Crystal; Symmetry; Case; Functional; Remark; Result; experiment
Fe₂Al intermetallic; P3̄m1; -; r²SCAN; -; mean atomic volume 12 Å³/atom; -
barium silver sulfide (BaAg₂S₂); I4/mmm; -; DSH; -; theoretical band-gap energy 2.1 eV; -
scheelite-type ScVO4; I41/a; -; SG4; -; mean atomic volume 10 Å³/atom; ScVO4 (I41/amd): volume 11.72 Å³/atom (diffraction)
AgIn4AlSe8; P-42m; -; SevenNet-l3i5 (machine-learned potential); -; bulk modulus B0 24 GPa; -
TaIrCo; P63/mmc; -; HSE06; -; ΔHf -0.4 eV atom⁻¹; -
HfZrMoRh intermetallic; P4mm; under 6 GPa; PET-OMat-S (machine-learned potential); without LO-TO splitting; maximum zone-center phonon frequency (no LO-TO splitting) 218 cm⁻¹; -
rubidium tantalate (RbTaO₃); R3̄; -; r²SCAN; doubtful: two programs disagree under PBEsol; me* 1.64 mₑ; -
cubic distrontium silicide; Fm3̄m; +1.6% (001) biaxial strain, out-of-plane dimension fixed; PBEsol; -; theoretical band-gap energy 0.2 eV; -
Y₃Au₂CuAl₃ intermetallic; P6̄2m; -; PBEsol; -; theoretical band-gap energy 0.0 eV; -
CaIn2Ga2; P-3m1; -; PBEsol; -; "density of states within about 0.2 eV of the Fermi energy 0.363 states/eV per atom; Drude plasma energy ħω_p averaged over directions 4.732 eV; in-plane Drude plasma frequency 4.276 eV; Drude plasma energy ħω_p along the c axis 5.532 eV; direction-averaged ρλ 17.39 10⁻¹⁶ Ω m²; basal-plane ρλ 20.29 10⁻¹⁶ Ω m²"; -
Pt3RhCu2Al6; I4mm; +1% biaxial strain in the (001) plane; PET-OMat-S (machine-learned potential); -; mean atomic volume 14 Å³/atom; -
delafossite CuAlO2; R-3m; +2% biaxial strain in the (10-10) plane; r2SCAN-L; -; "strain energy 11.00 meV/atom; mean in-plane stress σ∥ (positive = tensile) 8.811 GPa"; -